Formula; Space group; Case; Method; Remark; Result; measured
B1 CaO; -; sheared by +1.8% between the [110] and [001] axes; PBEsol; without LO-TO splitting; highest zone-center phonon frequency 274 cm⁻¹; unstrained CaO (Fm-3m): highest zone-centre phonon = 295 cm⁻¹ (infrared dielectric response)
MoNi3; P63/mmc; -; r²SCAN; -; volume 11.6 Å³ per atom; MoNi3 (Pmmn): volume = 11.90 Å³/atom (diffraction)
RuCu; P4mm; -; HSE12; -; density of states within about 0.2 eV of the Fermi level 0.486 states/eV per atom; -
InAl3N3As; Pm; -; PBEsol; -; formation energy -0.68 eV per atom; -
C3Pb2Si3; Pm; -; rVV10; -; formation energy 0.35 eV per atom; -
TeAsCl; P63mc; +2.4% uniaxial strain along [1-100], other dimensions held; HSE06+D3; -; "mean distance to the nearest neighbour 2.751 Å; shortest distance from Te to its first shell of neighbours 2.743 Å; longest distance from Te to its first shell of neighbours 2.761 Å"; -
RbCsAg3AuAs2; Cm; on the lattice of RbCsAg3AuP2; r²SCAN; -; computed band gap 1.10 eV; -
GeHfMn; P-62m; -; r²SCAN; -; "density of states within about 0.4 eV of the Fermi level 0.410 states/eV per atom; highest zone-centre vibration of the computed cell 269.6 cm⁻¹"; -
CuYZr2; P4mm; -; SCAN; -; formation energy -0.10 eV per atom; -
Ba3O7Ti2; Fmm2; -1.5% [010] uniaxial strain; r²SCAN; without LO-TO splitting; highest zone-center phonon frequency 644 cm⁻¹; -
V2Pd; P4/nmm; at 6 GPa; PBEsol; -; density of states within about 0.2 eV of the Fermi level 0.856 states/eV per atom; -
Cu4S4Zr; I-42m; -; SCAN+rVV10; -; computed band gap 1.89 eV; -